At the vdW-DF level, Si2N2O (space group Cmc21) (+4.5% biaxial strain in the (001) plane) shows a computed band gap E$_g$ of 4.72 eV.
At the GFN1-xTB (tight binding) level, orthorhombic SnSi$_3$ (space group Imm2, no. 44) (uniaxial strain ε = +0.8% along [001]) shows a lowest zone-centre optic mode frequency (negative when imaginary) of 36.47 cm^-1.
According to PET-MAD-S 1.6+D3(BJ) (machine-learned potential), Al4Te3SeAt4 (space group P1) (at 2 GPa) (remark: without LO-TO splitting) has a highest phonon wavenumber at q = 0 (without LO–TO splitting) of 392 cm^-1.
According to LAK, tetragonal SrZn$_2$SnGe (space group I4mm, no. 107) (using the SrZn$_2$GaGe cell parameters) has an average DOS within approximately ±0.2 eV of the Fermi level of 0.258 states/eV per atom.
According to TM, NaAgSe (space group Cmme) (remark: doubtful: it relaxed to a cell whose proportions differ from the given one's by over 8%) has a V/N of 26.2 Å³/atom.
At the optPBE-vdW level, orthorhombic Zr$_4$NiCu (space group Cmmm, no. 65) shows a V/N of 19.2 Å³/atom.
According to PBEsol+SOC, rhombohedral EuOH (space group R$\bar{3}$m, no. 166) (-3% isotropic strain within the (0001) plane) has a max. atomic spin moment m$_s$ of 6.011 μ_B and a max. abs. orbital moment on a single atom of 0.833 μ_B.
According to DFT-HSE06, tetragonal RhPdZnAl (space group P4mm, no. 99) (uniaxial strain ε = +1.5% along [110]) has an average DOS within approximately ±0.2 eV of the Fermi level of 0.210 states/eV per atom, an average Fermi velocity of 8.217 10⁵ m/s, an E(ε) − E(0) of 2.308 meV atom⁻¹ and a σ$_{uniaxial}$ (tensile > 0) of 3.535 GPa.
At the DFT-HSE06 level, hexagonal Fe$_3$Sn (+1.2% isotropic strain within the (0001) plane) shows a magnetic moment of 2.19 μ_B/atom. When Fe3Sn (P63/mmc) is measured, the net moment is 1.7 μB/atom (at 2 K, by SQUID magnetometry, on a single crystal).
According to DFT-PBEsol, fluorite-type barium dibromide has an enthalpy of formation of -2.40 eV atom⁻¹. When BaBr2 (Pnma) is measured, the formation enthalpy is -757.2 kJ/mol (quoted from a thermochemical compilation).
At the DFT-r2SCAN level, tetragonal Cu$_2$CdI$_4$ (space group P$\bar{4}$2m, no. 111) shows an electron effective mass m* of 0.24 m₀.
At the DFT-PBEsol level, Ag3Cd (space group Pm-3m) shows an enthalpy of formation of -0.06 eV atom⁻¹.
According to r2SCAN+D4, LaCdZnAl2 (space group I-4m2) has an average DOS within approximately ±0.2 eV of the Fermi level of 0.282 states/eV per atom.
According to DFT-r2SCAN, CuRh3 (space group P4/mmm) has a V/N of 13.2 Å³/atom.
According to PET-OMAD-S (machine-learned potential), rhombohedral In$_3$As$_2$ (space group R$\bar{3}$m, no. 166) has a lowest zone-centre optic mode frequency (negative when imaginary) of 63.91 cm^-1.
According to DFT-HSE06, tetragonal Sr$_5$TeSe$_4$ (space group I4/mmm, no. 139) (P = 1 GPa) (remark: without LO-TO splitting) has a highest phonon wavenumber at q = 0 (without LO–TO splitting) of 183 cm^-1.
At the revTPSS level, Sn3Ge2C (space group I-4m2) (+2% uniaxial strain along [001], other dimensions held) shows a computed band gap E$_g$ of 0.00 eV.
According to EAM (force field), Mg3Pd6Ag2Au (space group C2/m) (+1.6% biaxial strain in the (001) plane, other dimensions held) (remark: doubtful: it relaxed to a cell whose proportions differ from the given one's by over 8%) has a lowest zone-centre optic mode frequency (negative when imaginary) of 49.96 cm^-1.
According to DFT (LDA), ZrTiV4Mo6 (space group C2/m) (remark: doubtful: it includes the strain energy of another functional's geometry) has a mixing energy relative to TiV$_2$Mo$_3$ and ZrV$_2$Mo$_3$ in the Cmmm structure of 5.635 meV atom⁻¹.
According to SevenNet-0 (machine-learned potential), orthorhombic HfTaNbC$_3$ (space group Imm2, no. 44) (uniaxial strain ε = -0.5% along [100]) has a lowest zone-centre optic mode frequency (negative when imaginary) of 83.03 cm^-1.
According to DFT-HSE06, CaAlSiN3 (space group P21) has a cell parameter a of 5.645 Å, a b of 5.035 Å, a unit-cell parameter c of 5.662 Å, a calculated density of 3.257 g/cc, an average nearest-neighbor distance of 1.867 Å and a lattice angle β of the conventional cell of 119.6 °. Experimentally, CaAlSiN3 (Cmc21) has a density of 3.26 g/cm³ (Eu2+-activated phosphor).
At the DFT-HSE06 level, monoclinic Al$_2$In$_2$PAsSb$_2$ (space group Cm, no. 8) (uniaxial strain ε = -1% along [100]) shows a distance from In to its farthest first-shell neighbor of 2.801 Å and an average strain perpendicular to the loading direction of 0.236 %.
According to DFT-r2SCAN, BaSrCaFeS6 (space group F-43m) has a lowest zone-centre optic mode frequency (negative when imaginary) of -83.78 cm^-1.
At the DFT-r2SCAN level, Cr3Rh (space group Pm-3m) (remark: doubtful: a missing or small moment may come from starting with too little spin, or none) shows an enthalpy of formation of 0.39 eV atom⁻¹.
At the DFT-r2SCAN level, cubic LaAlF$_6$ (space group Fm$\bar{3}$m, no. 225) shows an enthalpy of formation of -4.14 eV atom⁻¹.
At the DFT-r2SCAN level, CuAgZnSiSTe3 (space group P1) (+1.6% biaxial strain in the (001) plane, other dimensions held) shows a computed band gap E$_g$ of 0.50 eV.
According to r2SCAN-L, half-Heusler magnesium silver antimonide has a V/N of 23.2 Å³/atom. Measurements on MgAgSb (I-4c2) find a volume of 22.27 Å³/atom (diffraction).
According to r2SCAN+SOC, Au5Ag (space group Cmmm) (+1% uniaxial strain along [010]) has an average DOS within approximately ±0.2 eV of the Fermi level of 0.273 states/eV per atom.
According to DFT-HSE06, tetragonal Ca$_{10}$CuAg (space group I4/mmm, no. 139) (+1.2% isotropic strain within the (110) plane) has an average DOS within approximately ±0.4 eV of the Fermi level of 0.827 states/eV per atom, an E(ε) − E(0) of 1.648 meV atom⁻¹ and a mean biaxial stress (tension positive) of 0.531 GPa.
At the OFR2 level, hexagonal Ti$_2$AgPtGa$_2$ (space group P$\bar{6}$m2, no. 187) (remark: doubtful: it includes the strain energy of another functional's geometry) shows an enthalpy of formation of -0.51 eV atom⁻¹.
At the PET-OMat-S (machine-learned potential) level, HfZrGa (space group P63/mmc) shows a lowest zone-centre optic mode frequency (negative when imaginary) of 60.30 cm^-1.
At the DFT-PBEsol level, tetragonal Ca$_2$CuO$_2$F$_2$ (space group I4/mmm, no. 139) (remark: without LO-TO splitting) shows a highest phonon wavenumber at q = 0 (without LO–TO splitting) of 687 cm^-1.